With GGA-PBE, we obtain for the ordered AlP₀.₇₅As₀.₂₅ (010) surface in Cm (film thickness 5.9 Å) an electron affinity of 5.11 eV.
Calculations on a two-dimensional crystal of alpha-PbO (2 monolayers) with DFT-LDA yield a calculated smallest direct gap of 2.115 eV. When bulk PbO (P4/nmm) is measured, the smallest direct gap is 2.84 eV (300 K, optical absorption).
With PBE+D3(BJ), we obtain for the point defect Hf_Ta (next to 3 S and 4 Se) in PdTa₂S₄Se₂ in Cm (doped with 16.7% hafnium) (remark: doubtful) a density of states within about 0.4 eV of the Fermi energy of 0.205 states/eV per atom.
Calculations on the neutral point defect V_Mg (3-fold site) in Mg₂Sn₂As₃ in R3m (28-atom simulation cell, with respect to the elemental phases) with GGA-PBEsol (remark: doubtful: it includes the strain energy of another functional's geometry) yield a defect formation enthalpy ΔHf of 1.34 eV.
Calculations on the point defect As_Se in a sheet of WSeTe (sublattice concentration 1/12) with r²SCAN (remark: doubtful) yield an E_vac − EF of 5.37 eV.
With GGA-PBE, we obtain for ordered Si₀.₅Ge₂.₅N₄ in I4̄ a volume per atom of 11.3 Å³/atom.
Calculations on a two-dimensional crystal of PtPBr in P3m1 (1 monolayer) with PBE+D3(BJ) yield a cleavage energy of 0.39 J m⁻².
With PET-OMAD-S (machine-learned potential), we obtain for ordered LaRu₃Si₁.₅Ge₀.₅ in P6̄m2 a maximum zone-centre phonon frequency ω_max of the modelled cell of 436.9 cm^-1.